Computed values

NiCoO2 (space group R-3m), +2.25% biaxial strain in the (0001) plane, other dimensions held / DFT (PBEsol) (remark: doubtful) / density of electronic states g(E) within roughly 0.2 eV on either side of the Fermi level: 0.475 states/eV per atom
orthorhombic IrPtSi2 (space group Pmn21), +4.5% shear strain between [010] and [100] / DFT (PBE) / calculated electronic band gap: 0.00 eV
platinum ditelluride, 2D sheet / HSEsol / calculated electronic band gap: 1.10 eV
monoclinic CoAsP (space group P21), -1.2% biaxial strain in the (001) plane / PET-OMat-S (machine-learned potential) / strain energy: 4.615 meV per atom / average in-plane stress (tensile positive): -4.336 GPa
In4Ga3AlN8 (space group P3m1), -1.5% biaxial strain in the (11-20) plane / DFT (r2SCAN) / calculated electronic band gap: 0.29 eV
trigonal CsRbCl2 (space group P-3m1) / DFT (PBEsol) / volume per atom: 37.9 A^3/atom
zircon-type yttrium arsenate, +0.8% uniaxial strain along [100] / DFT (PBE) / volume per atom: 13.6 A^3/atom [experimental value: unstrained YAsO4 (I41/amd): volume 12.40 Å³/atom (diffraction)]
tetragonal Th2Ge (space group I4/mcm) / DFT (r2SCAN) / volume per atom: 28.0 A^3/atom